* Co2Fe3 (Fmmm, orthorhombic): PBEsol+DMFT largest paramagnetic-state d-shell local moment at long times 1.998 μB, max. d-shell μ_inst 2.452 μB
* Ga3IrFeTi3 (P-6, hexagonal): vdW-DF2 (remark: doubtful: it includes the strain energy of another functional's geometry) energy of mixing ΔE_mix (reference states: Ti3Ir2Ga3 and Ti3Fe2Ga3, both in space group P-62m) -11.42 meV per atom
* CrNi2PtN (P4/mmm): RPA@PBEsol (remark: doubtful: it includes the strain energy of another functional's geometry) energy of mixing ΔE_mix (reference states: Ni3PtN and Cr3PtN, both in space group Pm-3m) -34.98 meV per atom
* Ge4AsP3 (I4mm, tetragonal), pressure: 3 GPa: vdW-DF3-opt1 N(E) within ~0.2 eV of EF 0.227 states/eV per atom
* MnNiAl2 (Cmmm): DFT (r2SCAN) net magnetic moment μ 0.71 μB per atom [observed: Ni0.5Mn0.5Al (alloy, Pm-3m): saturation moment per atom = 0.385 μB (4 K, vibrating sample magnetometry)]
* Al3CuTi2 (Cmmm, orthorhombic): DFT (PBEsol) calculated E_gap 0.00 eV
* Mn4PtNi (Cmmm): DFT (r2SCAN) (remark: doubtful: it relaxed to a cell whose proportions differ from the given one's by over 8%) volume 14.9 A^3/atom
* Rh2Mo (Cmcm, orthorhombic): r²SCAN+rVV10 N(E) within ~0.2 eV of EF 0.691 states/eV per atom
* Pd2Nb (I4/mmm, tetragonal): TM formation energy per atom -0.36 eV atom⁻¹
* ZrMgN2 (Pnma, orthorhombic): DFT (PBEsol) lowest ω_opt(Γ) (< 0 if imaginary) 96.83 cm^-1, directionally averaged lattice thermal conductivity κL at 300 K 23.13 W/(m·K), average lattice thermal conductivity of the isotopically pure crystal at 300 K 23.86 W/(m·K)
* MgAg2 (C2/c): DFT (PBEsol) formation energy per atom -0.19 eV atom⁻¹
* Hg3S2Te (R3m, rhombohedral): PET-OMAD-S (machine-learned potential) K0 49 GPa
* PtNiF6 (R-3, rhombohedral): hybrid DFT (HSE06) calculated E_gap 4.43 eV
* Zn4PbSe5 (Imm2, orthorhombic): DFT (r2SCAN) (remark: doubtful) directional harmonic mean hole mass ⟨1/mh*⟩⁻¹ 0.780 mₑ
* Ga5Hf3 (Pmmm, orthorhombic): hybrid DFT (HSE06) (remark: without LO-TO splitting) highest optical phonon frequency at Γ 217 cm^-1
* α-lead dioxide, -0.5% [100] uniaxial strain: hybrid DFT (HSE06) calculated E_gap 0.35 eV [observed: unstrained PbO2 (β, P42/mnm): optical gap = 1.7 eV]
* InSr3O (Pm-3m, cubic): v2-sregTM N(E) within ~0.2 eV of EF 0.926 states/eV per atom
* GeSn6C (P3m1, trigonal): PET-OMAD-S (machine-learned potential) formation energy per atom 0.44 eV atom⁻¹
* InRhBr6 (C2, monoclinic): HSE06+D3 volume 29.7 A^3/atom
* LuYLi2S4 (I-4m2, tetragonal): PET-MAD-S 1.6+D3(BJ) (machine-learned potential) formation energy per atom -2.20 eV atom⁻¹
* BaAl2C2 (P-3m1): r²SCAN+D3(BJ) formation energy per atom -0.11 eV atom⁻¹
* ZrAgSe2 (P-3m1, trigonal): PET-MAD-S 1.6 (machine-learned potential) second-order elastic constant C44 20.43 GPa, Hill-averaged Poisson ratio 0.368, polycrystalline longitudinal sound velocity 3.889 km s⁻¹, aggregate shear-wave velocity VS 1.777 km s⁻¹, Debye temperature ΘD from the average sound velocity 214.2 K
* rhombohedral germanium telluride: DFT (PBEsol) second-order elastic constant C44 42.13 GPa, Hill-averaged Poisson ratio 0.198, polycrystalline longitudinal sound velocity 3.768 km s⁻¹, aggregate shear-wave velocity VS 2.312 km s⁻¹, Debye temperature ΘD from the average sound velocity 256.4 K [observed: Poisson's ratio = 0.27 (resonant ultrasound spectroscopy at room temperature), longitudinal speed of sound = 2.98 km/s (polycrystal, 300 K, resonant ultrasound), transverse speed of sound = 1.8 km/s (polycrystal, resonant ultrasound spectroscopy), Debye temperature = 166 K (calorimetric, from liquid-helium-range heat capacity)]
* Ga3Ru (P4_2/mnm, tetragonal): DFT (r2SCAN) (remark: without LO-TO splitting) highest optical phonon frequency at Γ 315 cm^-1
* beta-yttrium disilicate: DFT (r2SCAN) formation energy per atom -3.56 eV atom⁻¹
* Au8Mn3Ti (Immm, orthorhombic): DFT (r2SCAN) calculated density 14.71 g cm⁻³, average nearest-neighbour interatomic distance 2.775 angstrom, unit cell dimension a 4.815 angstrom, cell length b 8.695 angstrom, unit-cell parameter c 9.644 angstrom, average bond length from Mn to its 10 closest atoms 2.822 angstrom
* AlZnHgSc (F-43m, cubic), at the lattice parameters of ScAgZnAl: DFT (PBEsol) (remark: without LO-TO splitting) highest optical phonon frequency at Γ 234 cm^-1
* AuSr2P (R-3m, rhombohedral): hybrid DFT (HSE06) formation energy per atom -0.93 eV atom⁻¹
* AgSrBaGe (R3m, rhombohedral): PET-MAD-S 1.6 (machine-learned potential) Hill-averaged shear modulus GH 9.21 GPa, aggregate Young's modulus Y (VRH) 23.45 GPa, second-order elastic constant C11 62.20 GPa, second-order elastic constant C12 11.79 GPa, second-order elastic constant C13 4.41 GPa, second-order elastic constant C33 18.00 GPa
* Cd2MgS3 (P3m1, trigonal): hybrid DFT (HSE06) calculated E_gap 2.53 eV
* Ga2AlInSb4 (Amm2, orthorhombic): hybrid DFT (HSE06) calculated E_gap 0.72 eV
* AuNi4 (R-3m, rhombohedral), pressure: 6 GPa: PBEsol+DMFT largest paramagnetic-state d-shell local moment at long times 0.377 μB, max. d-shell μ_inst 1.042 μB, quasiparticle mass enhancement factor m*/mb 2.587